formula  space group  system  method  remark  highest phonon wavenumber at q = 0 (without LO–TO splitting) [cm⁻¹]  experiment
BiSbSeTe2  P21/m, no. 11  +0.8% isotropic strain within the (010) plane  SevenNet-0+D3(BJ) (machine-learned potential)  without LO-TO splitting  169  -
FeSi-type ruthenium monosilicide  -  -  PET-MAD-S 1.6 (machine-learned potential)  without LO-TO splitting  403  -
Nb3V3Sn2  R32, no. 155  -  WC  without LO-TO splitting  237  -
Ba2Bi2Te5  P-3m1, no. 164  in the Pb2Bi2Te5 lattice  rVV10  without LO-TO splitting  125  -
ZrTiO4  P-4m2  at 5 GPa  PET-OMat-S (machine-learned potential)  without LO-TO splitting  672  ZrTiO4 (zirconium titanate, Zr/Ti disordered, Pbcn) at ambient pressure: highest zone-centre phonon 790 cm⁻¹ (powder, Raman spectroscopy)
Sn3SiS4Se4  P-3m1, no. 164  -  PET-OMAD-S+D3(BJ) (machine-learned potential)  without LO-TO splitting  458  -
SnBi  I-4m2  +3.6% biaxial strain in the (100) plane  PBEsol  without LO-TO splitting  85  -
MgScB4  Pmmm, no. 47  -  SevenNet-0 (machine-learned potential)  without LO-TO splitting  733  -
B1 scandium monosulfide  -  -  PBE  without LO-TO splitting  304  -
SnPbSTe  R3m, no. 160  -  MACE-MPA-0 (machine-learned potential)  without LO-TO splitting  250  -
lithium carbonate  C2/m, no. 12  -  PBEsol  without LO-TO splitting  1469  Li2CO3 (C2/c): highest zone-centre phonon 1468 cm⁻¹ (powder, ATR infrared spectroscopy)
h-boron nitride  P63/mmc, no. 194  strained +2.25% in shear between [11-20] and [1-100]  optB88-vdW  without LO-TO splitting  1367  unstrained BN (hexagonal, AA' stacking, P63/mmc): highest zone-centre phonon 1366 cm⁻¹ (Raman spectroscopy)
PdAg3  I4/mmm, no. 139  -1.5% axial strain in the [001] direction  EAM (force field)  without LO-TO splitting  189  -
1T-TiS2  P-3m1  -1% biaxial strain in the (0001) plane  r²SCAN+rVV10  without LO-TO splitting  390  -
NbP  I41md  -  PET-OMAD-S (machine-learned potential)  without LO-TO splitting  373  highest zone-centre phonon 389.2 cm⁻¹ (non-centrosymmetric body-centred tetragonal (NbAs type), single crystal, 300 K, polarized micro-Raman)
2H-indium(III) arsenide  -  -3% isotropic strain within the (0001) plane  PET-OMAD-S (machine-learned potential)  without LO-TO splitting  222  InAs (P63mc): highest zone-centre phonon 217.2 cm⁻¹ (nanostructure, 78 K, Raman scattering)
K2PdC2  P-3m1, no. 164  +2.4% axial strain in the [0001] direction  PET-MAD-S 1.6 (machine-learned potential)  without LO-TO splitting  1773  unstrained K2PdC2 (P-3m1): highest zone-centre phonon 1850 cm⁻¹ (powder, Raman)
Mg3ZnS4  Cmmm  -  SevenNet-0 (machine-learned potential)  without LO-TO splitting  302  -
Cd2HgTe3  I-4m2, no. 119  -  PBE  without LO-TO splitting  152  -
Rb2PtC2  P-3m1, no. 164  -  PBE  without LO-TO splitting  1776  highest zone-centre phonon 1833 cm⁻¹ (powder, Raman)
Cd2SnSe3  P-3m1, no. 164  -  PBEsol  without LO-TO splitting  172  -
In4ScAlN6  P3m1, no. 156  under 5 GPa  PET-OMat-S (machine-learned potential)  without LO-TO splitting  744  -
FeSi-type OsSi  P213  -  PBE  without LO-TO splitting  478  -
Y3Al2InN6  P31m  -  PBEsol  without LO-TO splitting  682  -
ZrTa2C3  P-3m1, no. 164  +0.8% axial strain in the [0001] direction  r2SCAN  without LO-TO splitting  654  -
Ga2CS  P3m1, no. 156  -  PET-OMat-S (machine-learned potential)  without LO-TO splitting  590  -
tantalum diselenide  -  nanosheet, ε_biax = -1% in plane  PET-OMat-S (machine-learned potential)  without LO-TO splitting  255  -
MgZnO2  P3m1, no. 156  under 15 GPa  r2SCAN  without LO-TO splitting  638  -
YScMn2O6  P-3m1, no. 164  -  MACE-MPA-0 (machine-learned potential)  not the ground state; without LO-TO splitting  699  -
InGaN2  P-4m2, no. 115  +0.5% isotropic strain within the (001) plane  PBE+D4  without LO-TO splitting  606  -
NbW3Se8  Imm2, no. 44  -  GFN1-xTB (tight binding)  without LO-TO splitting  303  -
wurtzite cadmium telluride  -  -  PBE+D3(BJ)  without LO-TO splitting  147  CdTe (F-43m): highest zone-centre phonon 141 cm⁻¹ (Raman scattering)